Task: estimate the HISS result for V4O9 in Pnma (+1.5% uniaxial strain along [010]).
Answer: volume 11.7 Å³/atom
As measured, unstrained V4O9 (Pnma) has a volume of 11.76 Å³/atom (diffraction).